Computed values

According to DFT (PBEsol), an As_S center in Rb3TaS2Se2 (Fmm2, no. 42) (25% As) has a net spin magnetization integrated over the cell of 1 Bohr magnetons and a largest local magnetic moment (spin contribution) of 0.330 Bohr magnetons. According to HSE06 hybrid DFT, a Se_Cl⁰ center in EuSeO3Cl (Pnma, no. 62) (24-atom cell) has an electronic density of states near the Fermi level (within about 0.4 eV) of 0.008 states/eV per atom, a net spin magnetization integrated over the cell of 23 Bohr magnetons and a largest local magnetic moment (spin contribution) of 5.965 Bohr magnetons. At the PBEsol+DMFT level, MoVTe4 (molybdenum vanadium telluride) (P-3m1, no. 164) shows a long-time d-shell moment in the paramagnet (maximum over sites) of 0.767 Bohr magnetons and a largest unscreened (instantaneous) d-shell local moment of 2.003 Bohr magnetons. According to HSE06 hybrid DFT, Nb10Si6C (P-31m, no. 162) has an electronic density of states near the Fermi level (within about 0.4 eV) of 0.385 states/eV per atom. According to r2SCAN meta-GGA, a (110) film of Mg-Y-Au-Cu compound MgYAuCu (about 7 Å thick, with Ag for the outermost Au) (remark: doubtful) has an electronic density of states near the Fermi level (within about 0.2 eV) of 0.509 states/eV per atom. At the DFT-LDA level, rock-salt CsF (Fm-3m) shows a cell volume per atom of 24.6 Å^3/atom. Experiment gives it a volume of 27.11 Å³/atom (diffraction). At the DFT (PBEsol) level, a Ti_Hf center in hafnium diantimonide (HfSb2) (I4/mcm, no. 140) (1 in 8) shows a ΔE_sub of 0.09 eV. According to r2SCAN meta-GGA, altaite (lead(II) telluride) has a formation energy per atom of -0.51 eV/atom. As measured, it has a formation enthalpy of -70.8 kJ/mol (altaite, 298.15 K).